TiCu2Ga [P4/mmm] by PBEsol+DMFT -> computed bandgap energy 0.00 eV
SrAgAsO4 [Cmcm] by r²SCAN -> computed bandgap energy 1.93 eV
Ag2ZnSnS4 [I-4] by HSE06 -> computed bandgap energy 1.69 eV
Cu₄Cd₄As₃P [I4mm, #107] by HSE06 -> computed bandgap energy 0.00 eV
Cu₃AsS₄ [I-42m, #121], uniaxial strain ε = +3% along [100] by HSE06 (remark: doubtful) -> computed bandgap energy 1.14 eV; vs measured: unstrained Cu3AsS4 (I-42m): band gap 1.2 eV
YHBrI [P6₃mc, #186], under 2 GPa pressure by GW (G₀W₀@HSE06) -> computed bandgap energy 4.95 eV
LiAlTe₂ (lithium aluminum telluride) [I-42d, #122] by HSE06 -> computed bandgap energy 3.14 eV
CaOCl [C2/m, #12] by DD-r²SCANH -> computed bandgap energy 7.48 eV